Computed values

In4P2AsSb (space group R3m) | r2SCAN+D4 | volume 28 Å^3/atom
LiNbO3-type MgTiO3 (space group R3c), -1.5% uniaxial strain along [0001] | HSE06 | calculated band-gap energy 5.1 eV; vs experiment: unstrained MgTiO3 (R-3): band gap 3.7 eV (298 K)
BaAgSnSb (space group Cmcm, #63) | LDA | DOS near EF (about ±0.2 eV) 0.378 states/eV per atom
Sn2PtTe6 (space group P-3m1) | r2SCAN (remark: doubtful) | DOS near EF (about ±0.2 eV) 0.301 states/eV per atom
CsYTl2I6 (space group R3, #146) | r2SCAN+SOC | volume 50 Å^3/atom
LaCuS2 (space group P3m1, #156) | r2SCAN | lowest zone-centre optic mode frequency (negative when imaginary) 50.41 cm⁻¹
Mg2TiCd (space group P4/mmm) | MACE-MPA-0 (machine-learned potential) (remark: not the ground state) | elastic tensor component C44 51.58 GPa | ν_VRH 0.268
L12 Ni3Al, +0.8% isotropic strain within the (001) plane | MS0 | DOS near EF (about ±0.2 eV) 0.378 states/eV per atom | mean Fermi velocity ⟨vF⟩ 3.563 10⁵ m/s | spin polarization near the Fermi level -48.86 % | largest on-site spin moment 0.395 μB | E_strain 1.249 meV per atom | mean in-plane stress (negative in compression) 2.576 GPa; vs experiment: unstrained Ni3Al (cubic Cu3Au type (L1_2), Pm-3m): ordered moment 0.075 μB (for Ni, magnetisation)
K2CaTa2O7 (space group I4/mmm, #139) | MACE-MPA-0 (machine-learned potential) | elastic tensor component C44 34.08 GPa | ν_VRH 0.266 | polycrystalline longitudinal sound velocity 5.575 km/s | S-wave velocity of the polycrystalline material 3.148 km/s | θD from the mean sound velocity 425.9 K
BaB2HfO6 (space group R-3, #148) | MACE-MPA-0+D3(BJ) (machine-learned potential) (remark: without LO-TO splitting) | top zone-centre optical mode 1204 cm⁻¹
Ca3MgRh4N4 (space group I4/mmm, #139) | r2SCAN | DOS near EF (about ±0.4 eV) 0.457 states/eV per atom | highest Γ-point phonon frequency of the simulation cell 807.0 cm⁻¹ | enthalpy of mixing ΔH_mix from the P4/mmm end members CaRhN and MgRhN 44.20 meV per atom
Fr2KInH2F4 (space group I4/mmm) | PET-MAD-S 1.6 (machine-learned potential) | K0 30 GPa
Sr2GaNbO6 (space group I4/m, #87) | PET-OMAD-S (machine-learned potential) (remark: doubtful: the cell is unstable against strain in DFT) | elastic tensor component C44 47.50 GPa | ν_VRH 0.322 | polycrystalline longitudinal sound velocity 6.525 km/s | S-wave velocity of the polycrystalline material 3.342 km/s | θD from the mean sound velocity 484.5 K
Ni4N (space group Pm-3m, #221), +2.4% isotropic strain within the (001) plane | PBEsol (remark: without LO-TO splitting) | top zone-centre optical mode 667 cm⁻¹
YSc6GaN8 (space group Cmmm, #65) | PBEsol | θD from the mean sound velocity 773.3 K
Ba3Hf3Sb2P4 (space group P-1, #2) | r2SCAN | calculated density 6.721 g cm⁻³ | mean nearest-neighbour (NN) spacing 2.812 Å | unit-cell parameter a 7.085 Å | lattice parameter b 7.139 Å | c 7.757 Å | average distance between P and its 3 nearest neighbours 2.695 Å
In6AlAs7 (space group I-4m2, #119) | r2SCAN (remark: without LO-TO splitting) | top zone-centre optical mode 345 cm⁻¹
Sc3Si5 (space group P-62m, #189) | PBEsol | K0 108 GPa
HgZn3SeTe3 (space group Pmm2, #25) | SevenNet-l3i5 (machine-learned potential) (remark: without LO-TO splitting) | top zone-centre optical mode 183 cm⁻¹
NiAgIn (space group F-43m, #216) | PET-OMat-S (machine-learned potential) (remark: without LO-TO splitting) | top zone-centre optical mode 188 cm⁻¹
YAlCl6 (space group C2, #5) | MACE-MPA-0+D3(BJ) (machine-learned potential) | volume 26 Å^3/atom
Mg2Cd3Se2S3 (space group Cm, #8) | PBEsol | static k value 9
BaLa2SnO6 (space group R3, #146) | PBEsol | calculated minimum direct band gap 3.436 eV
AgAuCaGeTe4 (space group I-4, #82) | HSE06 | calculated band-gap energy 0.9 eV
HfZrO (space group P3m1, #156) | PBEsol | elastic tensor component C13 122.5 GPa | elastic tensor component C33 310.3 GPa | elastic tensor component C44 104.2 GPa | ν_VRH 0.270 | polycrystalline longitudinal sound velocity 5.529 km/s | S-wave velocity of the polycrystalline material 3.106 km/s
ZnTe (space group P6422, #181), +1.5% uniaxial strain parallel to [0001] | r2SCAN (remark: without LO-TO splitting) | top zone-centre optical mode 185 cm⁻¹; vs experiment: unstrained ZnTe (zinc blende, F-43m): highest zone-centre phonon 177 cm⁻¹ (single crystal, 300 K, off-resonance Raman)
Mo2W5 (space group R-3m, #166) | EAM (force field) | elastic tensor component C44 149.2 GPa | ν_VRH 0.285 | polycrystalline longitudinal sound velocity 5.438 km/s | S-wave velocity of the polycrystalline material 2.982 km/s | θD from the mean sound velocity 393.7 K
FeB-type TiSi (space group Pnma, #62), +0.8% isotropic strain within the (100) plane | SCAN | DOS near EF (about ±0.2 eV) 0.278 states/eV per atom | E_strain 1.688 meV per atom | mean in-plane stress (negative in compression) 2.641 GPa
GeSe2O8 (space group C2/m) | r2SCAN+rVV10 (remark: doubtful) | directionally averaged hole effective mass (harmonic mean) 3.595 m_0
Al5P4Sb (space group I-4m2) | r2SCAN (remark: without LO-TO splitting) | top zone-centre optical mode 461 cm⁻¹
NiAuSn (space group I4/mmm, #139), -1.5% uniaxial strain parallel to [100] | PBEsol | DOS near EF (about ±0.2 eV) 0.655 states/eV per atom | E_strain 1.219 meV per atom | uniaxial stress (tension positive) -1.473 GPa
Pb3HgSTe3 (space group R3m, #160) | r2SCAN | volume 31 Å^3/atom